Simulation summary

| formula | symmetry | case | method | remark | result | experiment |
|---|---|---|---|---|---|---|
| tetragonal anhydrous lithium hydroxide | P4/nmm, tetragonal | +2% equibiaxial strain in (001), other strain components zero | PBE+D3(BJ) | - | conduction-band effective mass 0.67 m_0 | - |
| tetragonal Cs2PbSnI6 | P4/mmm, tetragonal | - | PBEsol+D3(BJ) | doubtful: it includes the strain energy of another functional's geometry | formation energy -1.40 eV atom⁻¹ | - |
| trigonal ordered AlSe0.5S0.5 | P-3m1, trigonal | in the Ga2SeS lattice | GW (G0W0 from PBE) | - | calculated band gap Eg 1.91 eV | - |
| hexagonal ordered In0.5Ga0.5S | P63mc, hexagonal | - | RPBE+D3 | - | volume 24.6 Å^3/atom | - |
| tetragonal ZnScGaC2 | P-4m2, tetragonal | - | DFT (PBEsol) | - | lowest zone-center optical phonon frequency (negative if imaginary) -58.05 cm⁻¹ | - |
| NiPt | P-6m2 | +1.2% uniaxial strain along [0001] | DFT (PBEsol) | - | mean lateral strain ε_lat -0.332 % | - |
| orthorhombic Pb2SnS2Se | Imm2, orthorhombic | - | DFT-LDA | - | formation energy -0.53 eV atom⁻¹ | - |
| cubic AuGa2 | Fm-3m, cubic | in the AuAl2 lattice | DFT (PBEsol) | - | near-Fermi-level density of states (DOS, window half-width ≈ 0.2 eV) 0.279 states/eV per atom; ⟨vF⟩ 11.58 10⁵ m/s | - |
| rhombohedral YTaC2 | R-3m, rhombohedral | - | PET-MAD-S 1.6 (machine-learned potential) | without LO-TO splitting | highest-frequency Γ mode without LO–TO splitting 647 cm⁻¹ | - |
| cubic TaGe | F-43m, cubic | - | PET-OMAD-S (machine-learned potential) | - | single-crystal elastic constant C11 113.5 GPa; single-crystal elastic constant C12 93.81 GPa; single-crystal elastic constant C44 -1.27 GPa | - |
| trigonal ordered SnCd2Se1.5Te1.5 | P3m1, trigonal | - | PET-OMAD-S (machine-learned potential) | - | volume 33.9 Å^3/atom | - |
| gamma′-TaCo3 | - | P = 4.5 GPa | PET-MAD-S 1.6 (machine-learned potential) | - | volume 11.5 Å^3/atom | TaCo3 (Pm-3m) at ambient pressure: volume 12.36 Å³/atom (diffraction) |
| monoclinic ordered Na0.5Li0.5YSe2 | Cm, monoclinic | - | r2SCAN meta-GGA | - | mean distance between the selenium site and the 6 closest atoms 2.898 Å | - |
| hexagonal ordered Al0.75In0.25N | P63mc, hexagonal | +3% equibiaxial strain in (0001), other strain components zero | HSE06@PBE | - | calculated lowest direct bandgap 3.461 eV | - |
| CdAuP3 | C2/m | -3% biaxial strain in the (010) plane, other dimensions held | DFT (PBEsol) | - | total DOS at the Fermi energy 0.230 states/eV per atom; total energy per atom referenced to zero strain 18.66 meV per atom; mean biaxial stress (tension positive) -5.306 GPa | - |
| monoclinic ordered MgIn0.5Al1.5O4 | Cm, monoclinic | - | PBEsol+D3 | doubtful: it includes the strain energy of another functional's geometry | formation energy -2.72 eV atom⁻¹ | - |